Calculated properties

vdW-DF gives Hf3Sn3P5N3 (space group P-6) (remark: doubtful: so small a gap may close between the k-points) a computed energy gap of 0.09 eV. PET-OMat-S (machine-learned potential) gives CaGe2 (space group P-3m1) an average volume per atom of 23.7 Å^3/atom. HSE06@PBE predicts that wurtzite AlSb (space group P63mc) (+1% biaxial strain in the (11-20) plane, other dimensions held) has a computed lowest direct band-gap energy E_dir of 1.533 eV. In the lab, unstrained AlSb (F-43m) shows a smallest direct gap of 2.22 eV. PBEsol gives VBiMgO5 (space group P21/c) (+0.8% biaxial strain in the (001) plane) (remark: doubtful) an average electron effective mass of 3.26 m0.